Simulation summary

1. CsBaSb4 (space group Pm), neutral Cs-on-Ba antisite, 36-atom cell, from the pure elements: PET-OMAD-S (machine-learned potential) formation energy 1.81 eV
2. NaLaO2 (space group I41/amd), (110) surface, 6.8 Å film: GGA-PBE surface formation energy 1.10 J/m2
3. monoclinic ordered CdSe0.2Te0.8 (space group Cm), neutral Te vacancy (VTe) (site 3 of 4), vs. pure elements, 30 atoms/cell: PET-MAD-S 1.6 (machine-learned potential) formation energy 2.93 eV
4. monoclinic Be3Cu (space group C2/m), neutral Be vacancy (VBe) (site 2 of 3), Cu-rich environment, 24 atoms per supercell: DFT-LDA formation energy 0.84 eV
5. rhombohedral ordered ZnS0.6Se0.4(11-20) slab (space group R3m), 7.7 Å thick film: r²SCAN (remark: doubtful: it includes the strain energy of another functional's geometry) surface formation energy 0.45 J/m2
6. Y2Ni2Al (space group Immm): PET-OMat-S (machine-learned potential) cell volume per atom 18.8 Å^3/atom
7. β-PbO2 (space group P4_2/mnm), F incorporated on the O sublattice (FO), site fraction 1/16: GGA-PBE substitution energy E_sub -2.33 eV
8. monoclinic PtNiO4 (space group C2/m), ultrathin sheet, 1L: DFT-LDA VBM depth below vacuum 7.66 eV
9. rock-salt LiCl (space group Fm-3m): SevenNet-0 (machine-learned potential) cell volume per atom 16.9 Å^3/atom; vs lab value: volume 17.00 Å³/atom (diffraction)
10. LiNbO3, (10-11)-oriented slab, film thickness ~9 Å: r²SCAN calculated band gap E_g 4.15 eV
11. rhombohedral LaAlH6(11-20) slab (space group R-3m), 9.7 Å thick film: r²SCAN VBM depth below vacuum 5.53 eV
12. orthorhombic ordered Nb0.8Ta0.2N (space group Amm2): GGA-PBE ΔE_f -1.16 eV atom⁻¹
13. orthorhombic ordered In0.4Ga0.4Al0.2P(010) slab (space group Imm2), 4.0 Å thick film: HSE calculated band gap E_g 2.49 eV
14. C14 Laves phase KAu2 (space group P63/mmc): PW91 electronic DOS in a window of about ±0.4 eV centered on the Fermi energy 0.249 states/eV per atom
15. Be2YN2Br (space group P-6m2), (11-20) surface, 4.7 Å film: r²SCAN (remark: doubtful: it includes the strain energy of another functional's geometry) surface formation energy 0.25 J/m2
16. hexagonal ordered Ge0.75Si0.25 (space group P6_3mc), neutral Si vacancy (VSi), 32 atoms/cell: DFT-LDA avg. 1NN radial relaxation around the defect (+ outward, − inward) -0.298 Å, maximum host-atom displacement 0.675 Å
17. Tl2SiF6 (space group Fm-3m), neutral Tl vacancy, 36-atom cell: GGA-PBEsol avg. 1NN radial relaxation around the defect (+ outward, − inward) 0.262 Å, maximum host-atom displacement 0.310 Å
18. BN, Si incorporated on the B sublattice (SiB) in a sheet, doped with 25% silicon: GGA-PBEsol (remark: doubtful) electron affinity 3.78 eV
19. BaSi2 (space group P6/mmm), (11-20) surface, 8.1 Å film: DFT-LDA electronic DOS in a window of about ±0.2 eV centered on the Fermi energy 0.300 states/eV per atom
20. ordered GaSe0.5S0.5, neutral Se vacancy (VSe) in a sheet, 36 atoms/cell: rev-vdW-DF2 calculated width of the largest electronic gap close to E_F 0.932 eV, calculated E_gap (HOMO-LUMO) 0.932 eV
21. AlN, (0001)-oriented slab, thickness ~15 Å, In replacing the outermost Al atoms: r²SCAN+D3(BJ) electron affinity 2.16 eV
22. monoclinic TiSiO4 (space group P2_1): GGA-PBEsol lattice parameter along the a axis 5.588 Å, lattice parameter b 9.111 Å, lattice constant c 5.589 Å, theoretical density 1.886 g cm⁻³, average nearest-neighbor distance 1.653 Å, β angle of the conventional unit cell 120.0 °
23. Ti2ZrCN2 (space group I4mm), (110) surface, 8.7 Å film: r²SCAN surface formation energy 1.45 J/m2
24. orthorhombic Hf2Ti2NbC2N3 (space group Imm2): r²SCAN+rVV10 electronic DOS in a window of about ±0.4 eV centered on the Fermi energy 0.331 states/eV per atom
25. tetragonal ordered Si1.5Ge0.5C(100) slab (space group I-4m2), 4.9 Å thick film: GGA-PBE electron work function 5.04 eV
26. ZrGeO4 (space group I-4m2), (100) surface, 7.7 Å film: GGA-PBE surface formation energy 0.73 J/m2
27. monoclinic HfSi2N4 (space group Cc): GGA-PBEsol cell volume per atom 10.6 Å^3/atom
28. orthorhombic Ag2NiSn(100) slab (space group Pmn2_1), 4.6 Å thick film: GGA-PBEsol average nearest-neighbor distance 2.645 Å, separation of the film's two opposite outermost atomic planes 2.540 Å, shortest interatomic distance 2.603 Å
29. trigonal RuNi2Si6(10-10) slab (space group P-3m1), 10.0 Å thick film: BLYP electronic DOS in a window of about ±0.2 eV centered on the Fermi energy 0.322 states/eV per atom
30. trigonal Sc2Ge2Te5 (space group P-3m1), neutral Ge self-interstitial (Ge_i), 36 atoms/cell: HSE calculated E_gap (HOMO-LUMO) 0.000 eV
31. trigonal Nb2VTiN4 (space group P-3m1), neutral Nb on the vanadium site (Nb_V), 32 atoms/cell: GGA-PBEsol electronic DOS in a window of about ±0.4 eV centered on the Fermi energy 0.508 states/eV per atom
32. Ga3P2As (space group I-4m2), neutral Ga vacancy (next to 4 P), 30-atom cell: GGA-PBEsol (remark: doubtful) total spin moment m_s of the cell 1.066 Bohr magnetons